DFT results

LAK gives Pb$_{3}$Si$_{5}$C$_{4}$ (P3m1) a DOS within ~0.4 eV of E$_{F}$ of 0.180 states/eV per atom.
DFT (PBE) gives Sn$_{2}$CSiO$_{8}$ (Cmmm) a DOS within ~0.4 eV of E$_{F}$ of 0.102 states/eV per atom.
DFT (PBEsol) gives PbB2GeO6 (R-3) a compression modulus of 133 GPa.
PET-OMat-S (machine-learned potential) predicts that MnFe$_{2}$Pt$_{2}$Co$_{7}$ (Pmm2) has a frequency of the lowest Γ-point optical mode (negative values denote imaginary frequencies) of 81.05 cm⁻¹.
PET-MAD-S 1.6 (machine-learned potential) gives ordered LiCl$_{0.5}$I$_{0.5}$ (R$\bar{3}$m) (-2.4% biaxial strain in the (10-10) plane) a V/N of 21.3 A^3/atom.
HSEsol predicts that ordered HgS$_{0.5}$Te$_{0.5}$ (R3m) (on the lattice of Cd2STe) has a computed energy gap of 0.00 eV.
SCAN predicts that L10 PtCo (remark: not the ground state) has a magnetic moment of 0.00 μ_B/atom. Experimentally, it has a net moment of 1.2 μB/atom.
DFT (PBE) gives beta-elemental tin (I4$_{1}$/amd) (remark: without LO-TO splitting) a highest Γ-point phonon frequency of 122 cm⁻¹. Experimentally, Sn (I41/amd) has a highest zone-centre phonon of 126.6 cm⁻¹ (β-Sn, Γ5 mode, zero-pressure value of fit to pressure data, Raman spectroscopy).
DFT (PBEsol) predicts that AgTe$_{2}$Se (I4/mmm) has a mean Fermi speed of 7.846 10⁵ m/s.
DFT (r2SCAN) predicts that Ruddlesden-Popper distrontium stannate (I4/mmm) (-2% biaxial strain in the (001) plane) has a V/N of 14.5 A^3/atom.
SevenNet-l3i5 (machine-learned potential) predicts that β′-ZnAg (Pm$\bar{3}$m) has a V/N of 16.3 A^3/atom. As measured, it has a volume of 15.72 Å³/atom (diffraction).
DFT (PBE) predicts that D03 triiron aluminide has a frequency of the lowest Γ-point optical mode (negative values denote imaginary frequencies) of 204.0 cm⁻¹.